{"compound": "GaAl3", "space_group": "Cmmm", "system": "Si substituting for Al (next to 8 Al and 4 Ga), 1 in 24", "method": "PBEsol", "cell parameter a [Å]": 5.641, "lattice parameter b [Å]": 8.195, "unit cell dimension c [Å]": 2.828, "average distance from the dopant site to its 12 nearest neighbors [Å]": 2.842, "volume change per atom [%]": -0.350}
{"compound": "Co2LaGe2", "space_group": "#139", "method": "PBE", "cell parameter a [Å]": 4.069, "unit cell dimension c [Å]": 10.45, "measured": "a = 4.11, c = 10.26 Å (powder X-ray diffraction)"}
{"compound": "CsRb3", "space_group": "Fm-3m", "method": "PBEsol", "cell parameter a [Å]": 11.33, "ρ_calc [g/cm³]": 1.779, "mean nearest-neighbour distance [Å]": 4.905, "shortest interatomic distance [Å]": 4.905}
{"compound": "ordered Ta0.5Nb0.5O2", "space_group": "#47", "method": "r²SCAN", "cell parameter a [Å]": 2.883, "lattice parameter b [Å]": 7.003, "unit cell dimension c [Å]": 7.005, "ρ_calc [g/cm³]": 7.933, "mean nearest-neighbour distance [Å]": 2.006, "mean Nb–neighbor distance (6 nearest neighbors) [Å]": 2.067}
{"compound": "Fe2BiMnO6", "space_group": "#146", "method": "PBEsol", "remark": "not the ground state", "cell parameter a [Å]": 5.263, "unit cell dimension c [Å]": 14.20, "ρ_calc [g/cm³]": 6.898, "mean nearest-neighbour distance [Å]": 1.975, "mean Fe–neighbor distance (3 nearest neighbors) [Å]": 1.973}
{"compound": "Sc3PO7", "space_group": "R3m", "system": "F substituting for O (4-fold site), 14.3% F", "method": "PBEsol", "cell parameter a [Å]": 8.352, "unit cell dimension c [Å]": 7.453, "mean nearest-neighbor distance d_NN of the dopant site [Å]": 1.708, "volume change per atom [%]": 5.049}
{"compound": "Al8Cu6IrRu", "space_group": "#65", "system": "Ni on the Cu site (NiCu) (next to 8 Al and 6 Cu), 16.7% Ni doping", "method": "PBE", "cell parameter a [Å]": 6.009, "lattice parameter b [Å]": 23.50, "unit cell dimension c [Å]": 3.005, "average distance from the dopant site to its 14 nearest neighbors [Å]": 2.726, "volume change per atom [%]": -1.508}
{"compound": "monoclinic ZrO2", "space_group": "#14", "system": "N on the O site (NO) (4-fold site), substituted fraction x = 1/16", "method": "PBE", "cell parameter a [Å]": 5.160, "lattice parameter b [Å]": 5.287, "unit cell dimension c [Å]": 5.405, "average distance from the dopant site to its 4 nearest neighbors [Å]": 2.251, "volume change per atom [%]": 0.629}
{"compound": "PtSTe", "space_group": "#156", "method": "PBEsol", "cell parameter a [Å]": 3.827, "unit cell dimension c [Å]": 4.772}
{"compound": "Zn2C", "space_group": "P42/mnm", "method": "r²SCAN", "cell parameter a [Å]": 4.754, "unit cell dimension c [Å]": 3.312, "ρ_calc [g/cm³]": 6.335, "mean nearest-neighbour distance [Å]": 2.024, "shortest interatomic distance [Å]": 2.024}
{"compound": "WMoS2Te2", "space_group": "P3m1", "system": "Fe substituting for W, 1 in 4", "method": "rev-vdW-DF2", "cell parameter a [Å]": 3.351, "unit cell dimension c [Å]": 13.02, "average distance from the dopant site to its 6 nearest neighbors [Å]": 2.513, "volume change per atom [%]": -0.368}
{"compound": "LiPd2Sn", "space_group": "Fm-3m", "system": "Au substituting for Pd, 1 in 16", "method": "PBE", "cell parameter a [Å]": 6.371, "average distance from the dopant site to its 8 nearest neighbors [Å]": 2.779, "volume change per atom [%]": 0.948}